Computed values

HSE06 predicts that Tl4CdNb2O8 (C2/m) has a cell volume per atom of 22.1 Å^3/atom.
r2SCAN predicts that Ir4Ga3Al (P4/mmm) has a cell volume per atom of 13.7 Å^3/atom.
r2SCAN gives Hf(CN2)2 (Pn-3m) a cell volume per atom of 29.4 Å^3/atom.
r2SCAN gives iron mononitride (FeN) (F-43m) a cell volume per atom of 11.0 Å^3/atom. In the lab, it shows a volume of 9.99 Å³/atom (diffraction).
r2SCAN gives K3NaSr3Mn12Ga4As14Te2 (P-3m1) a cell volume per atom of 24.9 Å^3/atom.
r2SCAN gives calcium pyrotantalate (Ca2Ta2O7) (P2_1) a cell volume per atom of 12.8 Å^3/atom. Measurements on Ca2Ta2O7 (Fd-3m) find a volume of 12.67 Å³/atom (diffraction).
r2SCAN+rVV10 gives Na4AgAlTe4 (Pbca) a cell volume per atom of 32.0 Å^3/atom.
PBEsol predicts that KSrIrWO6 (F-43m) has a cell volume per atom of 12.1 Å^3/atom.